DFT results

compound, symmetry, system, method, remark, result, experiment
Hf₂OS₅Zn₂, P1, -, DFT-PBEsol, -, heat of formation -1.4 eV/atom, -
Cd3SSeTe, P3m1, -, Stillinger-Weber (force field), -, elastic tensor component C44 26.49 GPa; ν_VRH 0.268; longitudinal sound velocity vl (polycrystalline) 3.948 km/s; transverse wave speed cT in a polycrystalline solid 2.223 km/s; elastic Debye temperature θD 240.7 K, -
BrCl₂Cs₃I₃K₃, Cm, -, DFT (LDA), -, cell volume per atom 39 Å^3/atom, -
half-Heusler IrSbTi, F4̄3m, "ε = +2.4% along [110], all other strain components zero", DD-RSH-CAM, -, calculated Eg^dir 2.238 eV, "unstrained IrSbTi (F-43m): smallest direct gap = 2.4 eV (powder, diffuse reflectance)"
BaNiSn₃, I4mm, -, DFT-HSE06, without LO-TO splitting, maximum zone-center phonon frequency (no LO-TO splitting) 189 cm^-1, -
Ni₃SbSn₂, P6/mmm, -, rSCAN, -, mean density of states in a window of roughly ±0.2 eV centred on EF 0.644 states/eV per atom, -
CuNbRh, I4mm, -, DFT-r2SCAN, -, theoretical density 9.804 g/cm³; average nearest-neighbor distance 2.668 angstrom; lattice constant a 3.274 angstrom; length of lattice vector c 8.195 angstrom; average distance from the Cu site to its 10 nearest neighbors 2.703 angstrom, -
AgMgP, P4/nmm, -, PET-MAD-S 1.6 (machine-learned potential), -, elastic tensor component C44 37.05 GPa; ν_VRH 0.314; longitudinal sound velocity vl (polycrystalline) 5.052 km/s; transverse wave speed cT in a polycrystalline solid 2.631 km/s; elastic Debye temperature θD 336.8 K, -
Pb₂S₃SeZn₂, R3̄m, -, DFT-PBEsol, -, cell volume per atom 21 Å^3/atom, -
BaCdSn, P6₃mc, -, DFT-PBEsol, -, theoretical density 6.578 g/cm³; average nearest-neighbor distance 3.133 angstrom; lattice constant a 5.065 angstrom; average distance from the Ba site to its 14 nearest neighbors 3.688 angstrom, -
Ba2MgS2Cl2, I4/mmm, -, DFT-r2SCAN, -, calculated Eg^dir 3.422 eV, -
In₆Ir, P4/mmm, -3% biaxial strain parallel to (001), DFT-r2SCAN, -, calculated energy gap 0.0 eV, -
As₂Cd₂PSbSi₂, C2, -1% strain applied along the [010] axis, DFT-r2SCAN, -, lowest ω_opt(Γ) (< 0 if imaginary) 49.53 cm^-1, -
BMg₂Pd₂Pt₄, I4/mmm, -, DFT-PBEsol, -, electron-phonon resistivity at 300 K 16 μΩ cm, -
CdCuSb, F-43m, -, DFT-r2SCAN, -, theoretical density 7.870 g/cm³; average nearest-neighbor distance 2.732 angstrom; lattice constant a 6.310 angstrom; average distance from the Cd site to its 4 nearest neighbors 2.732 angstrom, a = 6.275 Å (cubic)
1T-MoTe₂, P3̄m1, -, r2SCAN+rVV10, -, mean density of states in a window of roughly ±0.2 eV centred on EF 0.356 states/eV per atom; average vF 3.311 10⁵ m/s; energy difference ΔE with respect to the trigonal prismatic 2H phase 189.8 meV per atom, -
LuNbO₄, F4̄3m, -, PBEsol+D3(BJ)-ATM, -, total (electronic + ionic) dielectric constant 4, "LuNbO4 (C2/c): static permittivity = 17.4 (ceramic, microwave frequency (GHz))"
BeHg₃Se₂Te₂, R3m, -, DFT-r2SCAN, without LO-TO splitting, maximum zone-center phonon frequency (no LO-TO splitting) 476 cm^-1, -
Al2Ga2GeAs2Se, C2, -, MACE-MPA-0+D3(BJ) (machine-learned potential), -, isotropic shear modulus μ (Hill approximation) 28.71 GPa; Young's modulus (Voigt–Reuss–Hill average) 75.76 GPa; Γ-point frequency of the computational cell's topmost phonon branch 346.1 cm^-1; ΔE_mix vs. I4̄2m Ga₄GeAs₂Se and I4̄2m Al₄GeAs₂Se -3.940 meV per atom; ν_VRH 0.320; longitudinal sound velocity vl (polycrystalline) 4.937 km/s, -
AlCu₂Ni₂, I4/mmm, -, EAM (force field), -, cell volume per atom 13 Å^3/atom, -
AlC₂Hf, P4/mmm, -, HISS+SOC, -, cell volume per atom 11 Å^3/atom, -
AsCdP₃Sn₂Zn, P1, -1% biaxial strain parallel to (001), DFT-r2SCAN, -, cell volume per atom 24 Å^3/atom, -
Zr6CB5, P4/mmm, -, DFT-r2SCAN, -, mean density of states in a window of roughly ±0.4 eV centred on EF 0.524 states/eV per atom, -
GaLiO₂, I4̄2d, -, DFT-r2SCAN, -, total (electronic + ionic) dielectric constant 7, GaLiO2 (Pna21): static permittivity = 8.5 (for longitudinal-wave transducer element)